First-principles data

PBE run on Ga₂InAsSb₂ in Imm2, No. 44 finished: calculated E_gap = 0.0 eV
rev-vdW-DF2 run on Sn₂Sb₂Te₅ in R3m, No. 160, (0001) biaxial strain, ε = +1% finished: calculated E_gap = 0.0 eV
LDA run on GeSb₂S₄ in R3m, No. 160 finished: calculated E_gap = 0.2 eV
HSE06@PBE run on InAuS₃ in C2/c, No. 15 finished: calculated E_gap = 1.3 eV
PBE run on WMo₃O₁₂ in Pm, No. 6, (001) biaxial strain, ε = +4.5% finished: calculated E_gap = 1.9 eV
r2SCAN run on MoPbS₄ in Cmmm, No. 65 finished: calculated E_gap = 0.0 eV
optB88-vdW run on WMoSe4 in P-6m2 finished: calculated E_gap = 0.9 eV [observed: Mo0.5W0.5Se2 (monolayer, P63/mmc): optical gap 1.57 eV (monolayer, 300 K, photoluminescence)]
PBE run on PtPdSi2 in Pmn21, +3% uniaxial strain along [010], other dimensions held finished: calculated E_gap = 0.0 eV